Computed values

[HSE03] Zn2SeTe [R3m]: theoretical band gap = 1.26 eV [experimental value: ZnSe0.5Te0.5 (alloy, F-43m): band gap 2.3 eV]
[rev-vdW-DF2] ZrTaSe₂Te₂ [P6̄m2, No. 187]: density = 7.410 g/cm³, mean distance to the nearest neighbour = 2.765 Å, lattice constant a = 3.593 Å, lattice constant c = 13.74 Å, mean distance from the Zr site to its 6 nearest neighbours = 2.889 Å
[r²SCAN] MnP-type NiSi [Pnma], +2.4% uniaxial strain along [001], other dimensions held (remark: without LO-TO splitting): top optical phonon = 402 cm⁻¹ [experimental value: NiSi (Pnma): highest zone-centre phonon 398 cm⁻¹ (film, Raman scattering at room temperature)]
[GGA-PBEsol] Li₄CuAsF₃ [P6/mmm, No. 191], under uniaxial strain of +2.25% in the [0001] direction (remark: doubtful: the cell may not be fully relaxed): energy relative to the unstrained cell = 1.707 meV/atom, uniaxial stress, positive in tension = 2.191 GPa
[r²SCAN] TeMoO₆ [P4/mbm, No. 127], at a pressure of 5 GPa: lattice constant a = 5.144 Å, lattice constant c = 7.505 Å, density = 5.344 g/cm³, mean distance to the nearest neighbour = 1.882 Å, shortest distance from Te to its first shell of neighbours = 1.876 Å, longest distance from Te to its first shell of neighbours = 1.890 Å
[PW91] WTiC₂ [Pmm2, No. 25]: density of states within about 0.2 eV of the Fermi level = 0.820 states/eV per atom, mean Fermi velocity = 2.658 10⁵ m/s
[GGA-PBEsol] Fe₂CoPd₅ [P4/mmm, No. 123], (100) biaxial strain, ε∥ = +1.5%, ε⊥ = 0: density of states within about 0.2 eV of the Fermi level = 0.725 states/eV per atom, spin polarisation near the Fermi level = -56.48 %, largest spin moment on one atom = 3.144 μB, mean in-plane stress, positive in tension = 6.434 GPa
[DFT-LDA] La₂ScAlO₆ [P4/mmm, No. 123], at a pressure of 1.5 GPa: volume = 11.6 Å³ per atom
[PET-MAD-S 1.6 (machine-learned potential)] ordered KCl₀.₇₅Br₀.₂₅ [Pmmm, No. 47], (010) in-plane biaxial strain of +1.2%: energy relative to the unstrained cell = 0.849 meV/atom, mean in-plane stress, positive in tension = 0.404 GPa
[DFT-LDA] TiMg [P6̄m2, No. 187]: density of states within about 0.2 eV of the Fermi level = 0.954 states/eV per atom, mean Fermi velocity = 2.759 10⁵ m/s, energy relative to the CuPt type structure = 19.30 meV/atom
[MACE-MPA-0 (machine-learned potential)] Fe6Co5Ni [Pmmm]: energy of formation = -0.04 eV per atom
[GGA-PBE] Cd₃Pb [R3̄m, No. 166]: density = 8.847 g/cm³, mean distance from the Pb site to its 12 nearest neighbours = 3.383 Å
[PET-MAD-S 1.6 (machine-learned potential)] 18R-ZnS, (0001) in-plane biaxial strain of +1.5%: energy relative to the unstrained cell = 4.042 meV/atom, mean in-plane stress, positive in tension = 2.182 GPa
[r²SCAN] Nb₂SnO₆ [P3̄m1, No. 164], at a pressure of 4 GPa: change in volume = -2.437 %
[MACE-MPA-0 (machine-learned potential)] Mn₃Cu₃SbP₂ [P6̄, No. 174] (remark: not the ground state): bulk modulus = 69 GPa
[MACE-MPA-0 (machine-learned potential)] CdSiNSb [P3m1, No. 156], under uniaxial strain of +1.5% in the [11̄00] direction: lowest optical phonon at the zone centre (negative if imaginary) = 65.59 cm⁻¹